Calculated properties

Crystal; Space group; Theory; Result; experimental value
C15 GdNi2; -; PBEsol; "mean spin polarization of the phonon-limited electrical conductivity 13 %; phonon-limited current spin polarization P, maximized over direction 13 %; unsigned mean current spin polarisation with phonon scattering alone 13 %; electron-phonon resistivity at 300 K along the direction of highest conductivity 24.62 uOhm cm"; -
wurtzite ZnTe; P63mc; HSE06; "calculated min. direct gap 2.18 eV; crystallographic density Dx 5.51 g/cm3; formation energy with respect to competing phases 6 meV atom⁻¹"; "ZnTe (F-43m): density = 5.6 g/cm³; ZnTe (P63mc): band gap = 2.3 eV (nanostructure, micro-photoluminescence of single nanowires at room temperature)"
alpha-GeSe; Pnma; optB86b-vdW; "crystallographic density Dx 5.41 g/cm3; formation energy with respect to competing phases 6 meV atom⁻¹"; density = 5.6 g/cm³ (orthorhombic, 298 K)
NbFeB; P-62m; r2SCAN; V/N 11.1 Å^3/atom; volume = 11.22 Å³/atom (diffraction)
Ta4FeGa; P4/mcc; r2SCAN; "shear modulus of elasticity 117 GPa; Young's modulus of elasticity 294 GPa"; -
GdAuTe2; P-421m; r2SCAN+rVV10; bulk modulus 49 GPa; -
Mg2GeSe4; Pnma; r2SCAN+rVV10; bulk modulus 50 GPa; -
Na3Cu2FeO6; C2/m; r2SCAN+U with the gap of HSE06, with independent particles; "film k at 248 nm 1.01; film refractive index at 248 nm 1.45"; -